DFT results

1. Mg2SeS (P-4m2), start: r²SCAN: G0W0@r²SCAN least direct gap by G0W0 from r2SCAN 4.88 eV, excess of the least direct gap over the band gap by G0W0 from r2SCAN 0.00 eV
2. antiperovskite Sr3SbN, start: r²SCAN: G0W0@r²SCAN least direct gap by G0W0 from r2SCAN 1.19 eV, excess of the least direct gap over the band gap by G0W0 from r2SCAN 0.00 eV; vs lab value: band gap 1.15 eV (powder, diffuse reflectance)
3. Ga2GeS (I-42d), start: r²SCAN: G0W0@r²SCAN least direct gap by G0W0 from r2SCAN 1.80 eV, excess of the least direct gap over the band gap by G0W0 from r2SCAN 0.00 eV
4. TeSeO4 (Ima2), start: r²SCAN: G0W0@r²SCAN least direct gap by G0W0 from r2SCAN 5.13 eV, excess of the least direct gap over the band gap by G0W0 from r2SCAN 0.12 eV
5. CdSnAsP (Cc), start: r²SCAN: G0W0@r²SCAN least direct gap by G0W0 from r2SCAN 0.64 eV, excess of the least direct gap over the band gap by G0W0 from r2SCAN 0.00 eV
6. α-Ba2ZrF8, start: r²SCAN: G0W0@r²SCAN least direct gap by G0W0 from r2SCAN 10.54 eV, excess of the least direct gap over the band gap by G0W0 from r2SCAN 0.00 eV
7. BaSr2O3 (P-3m1), start: r²SCAN: G0W0@r²SCAN least direct gap by G0W0 from r2SCAN 4.85 eV, excess of the least direct gap over the band gap by G0W0 from r2SCAN 0.00 eV
8. ordered Cd0.2Zn0.8S (I-4), start: r²SCAN: G0W0@r²SCAN least direct gap by G0W0 from r2SCAN 3.33 eV, excess of the least direct gap over the band gap by G0W0 from r2SCAN 0.00 eV; vs lab value: Cd0.2Zn0.8S (alloy, F-43m): band gap 3.25 eV (film, 190 nm, optical absorption)
9. In3SbO7 (Cmcm), start: r²SCAN: G0W0@r²SCAN least direct gap by G0W0 from r2SCAN 2.77 eV, excess of the least direct gap over the band gap by G0W0 from r2SCAN 0.18 eV
10. MgCdGe2As4 (I-4), start: r²SCAN: G0W0@r²SCAN least direct gap by G0W0 from r2SCAN 1.20 eV, excess of the least direct gap over the band gap by G0W0 from r2SCAN 0.00 eV
11. diamond-cubic Ge (Fd-3m), start: r²SCAN: G0W0@r²SCAN least direct gap by G0W0 from r2SCAN 0.71 eV, excess of the least direct gap over the band gap by G0W0 from r2SCAN 0.00 eV